Computed values

* GaAl5N6 (P3m1): SevenNet-l3i5 (machine-learned potential) cell volume per atom 10.8 A^3/atom
* Ga4Al2P3As3 (No. 6): PET-OMat-S (machine-learned potential) cell volume per atom 22.2 A^3/atom
* CuPt-ordered Ga2PAs, +0.75% biaxial strain in the (11-20) plane: GFN1-xTB (tight binding) cell volume per atom 23.4 A^3/atom
* BaMgSe2 (No. 166), at 6 GPa: PBE+D4 cell volume per atom 24.8 A^3/atom
* AlBN2 (No. 156), -2% biaxial strain in the (0001) plane: PET-OMAD-S (machine-learned potential) cell volume per atom 7.9 A^3/atom
* Mg2OsH6 (No. 225), +2% biaxial strain in the (111) plane: optB88-vdW cell volume per atom 8.5 A^3/atom
* A15 Nb3Pt: PET-OMAD-S (machine-learned potential) cell volume per atom 16.9 A^3/atom; vs lab value: volume = 17.13 Å³/atom (diffraction)
* Mg6SnS4Te3 (No. 71), +0.5% biaxial strain in the (001) plane: PBEsol cell volume per atom 22.2 A^3/atom
* TaNb7N8 (Pmm2), +3% uniaxial strain along [010]: r²SCAN cell volume per atom 10.9 A^3/atom
* SnSi4C2Ge3 (No. 8), +1% biaxial strain in the (001) plane: PBEsol cell volume per atom 17.6 A^3/atom
* LiBaAs (No. 187), +2.4% biaxial strain in the (0001) plane: RPBE cell volume per atom 30.1 A^3/atom
* Li2Cl3 (No. 167): PBEsol cell volume per atom 18.5 A^3/atom
* SrBaOsO4 (No. 107): PBEsol cell volume per atom 14.2 A^3/atom
* HgZn3S3Se (No. 156), +1% uniaxial strain along [1-100]: Stillinger-Weber (force field) cell volume per atom 22.0 A^3/atom
* WSSe (P-3m1): GFN1-xTB (tight binding) cell volume per atom 17.9 A^3/atom
* PbSnSSe (R3m), at 2 GPa: PBEsol cell volume per atom 25.2 A^3/atom